| Crystal | Space group | expt. | Theory | Result |
|---|---|---|---|---|
| ordered Cd0.8Hg0.2S0.2Te0.8 | R3m, No. 160 | - | HISS | computed smallest direct gap 1.046 eV; hole mass (harmonic mean over directions) 0.218 m_e |
| rosiaite-type nickel antimonate | P-31m, No. 162 | NiSb2O6 (P42/mnm): ordered moment 1.6 μB (for Ni, 1.5 K, neutron powder diffraction) | revTPSS | largest spin moment on one atom 1.677 μB |
| Ag2HgSiSTe3 | Cm, No. 8 | - | HSE06 | formation energy -0.3 eV/atom |
| NbTe2 (niobium ditelluride) | Pa-3, No. 205 | - | rev-vdW-DF2 | density of states within about 0.4 eV of the Fermi level 1.368 states/eV per atom; energy relative to the C2/m structure 402.5 meV/atom |